DFT results

Crystal, Space group, experiment, Functional, Formation energy from the elements [eV atom⁻¹]
NaCoMnCl6, C2/c, -, r2SCAN+U, -1.36
AgBi₂PuO₈, "C2/m, No. 12", -, DFT-r2SCAN, -1.41
pyrite-type CdS2, Pa-3, -, DFT-r2SCAN, -0.49
Sc₂CoRh₅B₂, "P4/mbm, No. 127", -, DFT-r2SCAN, -0.76
K₂Pb₂Ti₂O₇, "P3̄, No. 147", -, DFT-r2SCAN, -2.40
V₉O₂₂, "P2₁, No. 4", -, r2SCAN+U, -2.23
Sr₆Cu(CN₂)₂N₃, "P2₁/c, No. 14", -, DFT-r2SCAN, -0.85
MgRuIrSn, F-43m, -, DFT-r2SCAN, -0.32
Zr₃Co₂NiAl₃, "P6̄2m, No. 189", -, DFT-r2SCAN, -0.59
NbNiSi, Pnma, -, DFT-r2SCAN, -0.76
YPd₆Si₄, "P6̄m2, No. 187", -, DFT-r2SCAN, -0.80
MgMnRuGa, "F4̄3m, No. 216", -, DFT-r2SCAN, -0.22
CeNpSbN₂, "I4mm, No. 107", -, DFT-r2SCAN, -1.45
K₂NaSbCl₆, "P2₁/c, No. 14", -, r2SCAN+rVV10, -1.80
Ra2PaF11, Ibam, -, DFT-r2SCAN, -3.49
MgTe, "Pmmn, No. 59", "MgTe (P63mc): formation enthalpy = -208 kJ/mol, or -1.08 eV/atom (powder, tabulated experimental enthalpy)", r2SCAN+rVV10, -0.95
YCu₃O₄, "Pm3̄n, No. 223", -, r2SCAN+U, -1.66
CsBaTiF₆, "Imma, No. 74", -, r2SCAN+U, -3.73
TlPuH₂Cl₈, "P1̄, No. 2", -, r2SCAN+rVV10, -1.29
Ni₉Al₂Sn, "P4/mmm, No. 123", -, DFT-r2SCAN, -0.32
ordered VW₀.₇₅Mo₀.₂₅, "Pmmm, No. 47", -, DFT-r2SCAN, -0.09
FrBiMnCl6, P312, -, r2SCAN+U+rVV10, -1.56
MnNi₄Pt₇, "P1̄, No. 2", -, DFT-r2SCAN, -0.19
NaCuF₃, "P2₁/c, No. 14", -, DFT-r2SCAN, -2.31